Calculated properties

- monoclinic Ga2InSb3 (Cc), Ga_In, at the chemical potential limit most favorable to the defect: r2SCAN+rVV10 with HSE06 band edges charge-state 0 formation energy (E_F at the VB maximum) 0.02 eV
- orthorhombic germanium(IV) selenide (GeSe2) (Fdd2), H_i: r2SCAN+rVV10 with HSE06 band edges number of unpaired electrons in the +1 charge state 0.00, number of unpaired electrons in the 0 charge state 1, number of unpaired electrons in the -1 charge state 0.00
- orthorhombic PbC2O4·2H2O(100) slab (Pnma), terminated by 2 O over 2 H, from the bulk band edges: HSE06 valence band maximum below the vacuum level 6.50 eV
- monoclinic hafnium(IV) oxide, N_O: r2SCAN (4+/2+) thermodynamic transition level above the valence band edge 0.43 eV, (2+/−) thermodynamic transition level above the valence band edge 0.93 eV
- Cu2MgSiTe4 (I-42m), Ho on Cu's site: r2SCAN+rVV10 with HSE06 band edges (remark: further charges may be stable) non-4f unpaired-electron count for net charge +2 0.00, non-4f unpaired-electron count for net charge +1 1, non-4f unpaired-electron count for net charge 0 0.00
- NaSmSe2 (R-3m), Sm vacancy, in the growth that favours it most: r2SCAN+rVV10 with HSE06 band edges (remark: further charges may be stable) charge-state +3 formation energy (E_F at the VB maximum) 1.21 eV, charge-state +2 formation energy (E_F at the VB maximum) 1.54 eV, charge-state +1 formation energy (E_F at the VB maximum) 1.84 eV, charge-state 0 formation energy (E_F at the VB maximum) 3.05 eV, charge-state -1 formation energy (E_F at the VB maximum) 3.69 eV, charge-state -2 formation energy (E_F at the VB maximum) 4.44 eV
- tetragonal Al16Fe3Pu4 (P4/mmm), neutral Vac_Pu, Pu-rich growth conditions: r2SCAN ΔE_f without atomic relaxation 3.61 eV, ΔM_tot 5.4 μ_B
- monoclinic Zn2CdS3 (Cc), H_i: DD-RSH-CAM (+/−) thermodynamic transition level above the valence band edge 2.52 eV, (+/−) thermodynamic transition level below the conduction band edge 0.94 eV
- diamond-cubic germanium, Li hopping between interstitial positions, q = +1: HSE06 3D migration barrier 0.47 eV
- MgZnSi2P4 (I-4), (110) surface, ending in P over ZnSi, from the bulk band edges: r2SCAN electron affinity χ 4.30 eV
- orthorhombic copper cadmium germanium selenide (Cu2CdGeSe4) (Pmn21), Ge_Cu, at the chemical potential limit most favorable to the defect: r2SCAN with HSE06 band edges charge-state +3 formation energy (E_F at the VB maximum) 0.79 eV, charge-state +2 formation energy (E_F at the VB maximum) 0.71 eV, charge-state +1 formation energy (E_F at the VB maximum) 0.78 eV, charge-state 0 formation energy (E_F at the VB maximum) 1.71 eV, charge-state -1 formation energy (E_F at the VB maximum) 2.78 eV
- InSb2Se4Br (C2/m): r2SCAN+rVV10 calculated minimum direct band gap with spin-orbit coupling 1.29 eV; vs expt.: band gap 1.35 eV (UV-vis diffuse reflectance)
- orthorhombic IrRhSr6 (Amm2): r2SCAN+rVV10 repeat distance per layer in the bulk 6.87 angstrom, minimum interatomic separation between neighbouring layers 4.32 angstrom
- hexagonal BaGaBO3F2 (P63/m), Vac_Ga, at the chemical potential limit most favorable to the defect: r2SCAN with HSE06 band edges defect formation enthalpy with the Fermi energy at midgap 3.17 eV
- MnGa3 (P42/mnm), (100) surface, ending in 2 Ga over Mn and, on the other side, ending in Mn over 2 Ga: r2SCAN average surface energy of the two slab faces 1.20 J m⁻², half the trace of the mean surface stress tensor (tensile positive) 0.9 N/m
- 2H-moly disulfide, K_Mo: HSE06 emission linewidth at 300 K for electron capture by the -1 charge state 0.24 eV
- α-zinc borate phosphate(010) slab, terminated by half a plane of Zn over BO2: r2SCAN specific surface energy 0.85 J m⁻²
- Sn7GeO16 (Immm), interstitial H, in the growth that favours it most: r2SCAN with HSE06 band edges defect formation enthalpy with the Fermi energy at midgap -0.49 eV
- rhombohedral Al3Ba3As5 (R-3c), K_Ba, multiplicity 12, Wyckoff letter c, fractional position 0, 0, 0.1: r2SCAN+rVV10 with HSE06 band edges number of unpaired electrons in the 0 charge state 1, number of unpaired electrons in the -1 charge state 0.00
- NiSc0.767Al0.233 (Pm-3m), random-alloy phase: r2SCAN mean atomic volume 14.7 Å³/atom
- monoclinic GaAgTeSe (Cc), F_Te, at the chemical potential limit most favorable to the defect: r2SCAN+rVV10 with HSE06 band edges charge-state +1 formation energy (E_F at the VB maximum) 1.13 eV, charge-state 0 formation energy (E_F at the VB maximum) 2.25 eV, charge-state -1 formation energy (E_F at the VB maximum) 2.76 eV
- AgCuCdSiTe4 (I-4), (101) surface, ending in half a plane of Cd over Te, from the bulk band edges: r2SCAN+rVV10 valence band maximum below the vacuum level 5.01 eV
- A-type lanthanum sesquioxide, (Hf_La–Vac_La) defect complex: r2SCAN (remark: the host may rearrange around v_La(0)) E_b for (Hf_La-Vac_La)^{+} formed from Hf_La^{+} + Vac_La^{0} (energy cost of separating the pair) 0.62 eV
- Ni0.75Mg1.25GeO4 (Fd-3m), random alloy: r2SCAN+U mean atomic volume 10.0 Å³/atom